DFT results

Ge2SnSiO8 (P1), 2 + 2 superlattice by DFT (PBEsol) => volume 15 Å³/atom
Co3Mn (Pmm2) by optB86b-vdW (remark: doubtful) => density of states within about 0.4 eV of the Fermi level 1.534 states/eV per atom, spin polarisation near the Fermi level -5.76 %, largest spin moment on one atom 1.264 μB [measured: Co0.75Mn0.25 (alloy, Fm-3m): ordered moment = 0.6 μB (for Co, average moment)]
InGaPAs (P3m1) by GFN1-xTB (tight binding) => volume 25 Å³/atom
Sr4As2O (I4/mmm) by r2SCAN meta-GGA => hole mass (harmonic mean over directions) 0.428 m_e
Br2Cs2GeI4Sn (Pmmm), periodic 2/2 multilayer by PET-OMat-S (machine-learned potential) => volume 43 Å³/atom
BiF2LaTe2 (P3m1), periodic 1/1 multilayer by rSCAN => hole mass (harmonic mean over directions) 0.978 m_e
As2BaPt2Sr (P-3m1), periodic 1/1 multilayer by PET-OMAD-S (machine-learned potential) => bulk modulus 72 GPa
Se2Te2VW (P3m1) by r2SCAN meta-GGA (remark: doubtful: it includes the strain energy of another functional's geometry) => formation energy -0.4 eV/atom